Calculated properties

At the MACE-MPA-0 (machine-learned potential) level, Sc5AsSe4 (space group Immm, #71) shows a formation energy of -1.58 eV per atom.
At the MACE-MPA-0 (machine-learned potential) level, ZrO2 (space group Pbca, #61) shows a formation energy of -3.49 eV per atom. Experimentally, ZrO2 (P21/c) has a formation enthalpy of -1101 kJ/mol (at 298.15 K).
At the SevenNet-0 (machine-learned potential) level, Mn4Fe5Si3 (space group Imm2, #44) shows a formation energy of -0.31 eV per atom.
At the SCAN level, Ti5Ru3 (space group P4/mmm, #123) (remark: doubtful: it includes the strain energy of another functional's geometry) shows a formation energy of -0.69 eV per atom.
At the MS-PBEl level, PbSnZnTe3 (space group I4mm, #107) shows a formation energy of -0.20 eV per atom.
According to DFT-PBEsol, SnGe11Si2 (space group R3m, #160) has a formation energy of 0.03 eV per atom.
According to AM05, NaPbCoH6 (space group F-43m, #216) has a formation energy of -0.03 eV per atom.
At the MACE-MPA-0 (machine-learned potential) level, Pt8CuAg (space group P4/m, #83) shows a formation energy of -0.01 eV per atom.
According to r2SCAN+rVV10, Fe3Al2Si4 (space group Cmcm) (remark: doubtful: it includes the strain energy of another functional's geometry) has a formation energy of -0.27 eV per atom.
At the rev-vdW-DF2 level, Ge2S2SeTe (space group Cm, #8) shows a formation energy of -0.14 eV per atom.
According to DFT-PBEsol, WCoNi6 (space group P4/mmm) has a formation energy of -0.01 eV per atom.
At the DFT (LDA) level, Rb2MnF4 (space group Fmmm, #69) (remark: doubtful: it includes the strain energy of another functional's geometry) shows a formation energy of -2.69 eV per atom.
At the DFT-r2SCAN level, RhCo4 (space group I4/m, #87) (remark: doubtful: it includes the strain energy of another functional's geometry) shows a formation energy of 0.00 eV per atom.
At the DFT-r2SCAN level, Ba3Ga3Si2SbO14 (space group P321, #150) shows a formation energy of -2.73 eV per atom.
At the PET-MAD-S 1.6 (machine-learned potential) level, VMoN2 (space group Pmm2, #25) shows a formation energy of -0.94 eV per atom.
According to DFT-r2SCAN, LaGaSbBi (space group C2221, #20) has a formation energy of -0.76 eV per atom.
At the DFT-r2SCAN level, Ti4C3Bi (space group R-3m, #166) shows a formation energy of -0.82 eV per atom.
At the DFT-PBEsol level, Sc3Ag2Si4 (space group C2/m) shows a formation energy of -0.58 eV per atom.
At the rev-vdW-DF2 level, Ti3ZrS3Se5 (space group Cm) shows a formation energy of -1.31 eV per atom.
According to vdW-DF3-opt2, HfPtS3Te (space group P3m1, #156) has a formation energy of -1.00 eV per atom.
At the DFT-HSE06 level, Sc3In5 (space group Cmmm, #65) shows a formation energy of -0.44 eV per atom.
According to DFT-r2SCAN, MgPdGa (space group P21/c) has a formation energy of -0.52 eV per atom.
According to DFT-HSE06, Ta3Pd2PtIn3 (space group P-62m, #189) has a formation energy of -0.23 eV per atom.
At the optPBE-vdW level, K2CaTiSe4 (space group P2/m, #10) shows a formation energy of -1.44 eV per atom.
According to SevenNet-l3i5 (machine-learned potential), KInCl3 (space group R-3) has a formation energy of -1.47 eV per atom.
At the MACE-MPA-0 (machine-learned potential) level, Hg3Zn2CdS3Se3 (space group Cm) shows a formation energy of -0.42 eV per atom.
At the DFT-HSE06 level, La4AsS7 (space group P-4m2, #115) shows a formation energy of -1.90 eV per atom.
At the DFT-HSE06 level, Lu5Se4S (space group I4/mmm) shows a formation energy of -1.78 eV per atom.
At the DFT-r2SCAN level, TaNbRu2Co2 (space group Imm2) shows a formation energy of -0.05 eV per atom.
At the DFT-PBEsol level, CoPdGe2Si2 (space group R-3m) shows a formation energy of -0.29 eV per atom.
According to WC, SrPbW2S8 (space group I-4, #82) (remark: doubtful: it includes the strain energy of another functional's geometry) has a formation energy of -0.77 eV per atom.
At the DFT-HSE06 level, Cd2SnSe3 (space group P-3m1, #164) (remark: doubtful: it includes the strain energy of another functional's geometry) shows a formation energy of -0.53 eV per atom.